First-principles data

LaY2AlO6 (space group Pmn21, orthorhombic) was studied in DFT-PBEsol, where its volume per atom equals 13.7 A^3/atom.

Ni3Zn3Sn2 (space group Pmm2, orthorhombic) (+2% uniaxial strain along [001]) was studied in DFT-PBE, where its density of electronic states g(E) within roughly 0.2 eV on either side of the Fermi level equals 0.448 states/eV per atom, its strain energy per atom equals 0.398 meV/atom and its uniaxial stress (tension positive) equals 0.473 GPa.

VWS4 (space group Cm) (on the lattice of NbWS4) was studied in r2SCAN+rVV10, where its density of electronic states g(E) within roughly 0.2 eV on either side of the Fermi level equals 0.436 states/eV per atom.

AsAlNSb (space group P3m1, trigonal) was studied in DFT-PBEsol (remark: doubtful), where its ⟨vF⟩ equals 6.271 10⁵ m/s.

Within PW91, cubic BaF2 (space group Fm-3m) is found to have a minimum optical phonon frequency ω_min at the Γ point (imaginary modes negative) of 170.9 1/cm.

B2 HfCo (space group Pm-3m) (at 12 GPa) was studied in MACE-MPA-0 (machine-learned potential) (remark: not the ground state), where its volume per atom equals 14.6 A^3/atom. When HfCo (Pm-3m) at ambient pressure is measured, the volume is 15.84 Å³/atom (diffraction).

Ni2NbAsO7 (space group Cm, monoclinic) was studied in DFT-r2SCAN, where its highest spin magnetic moment among all atomic sites equals 1.700 μB.

Within PET-OMAD-S+D3(BJ) (machine-learned potential), ordered In0.5Ga0.5S (space group P-3m1, trigonal) is found to have a bulk modulus B0 of 39 GPa.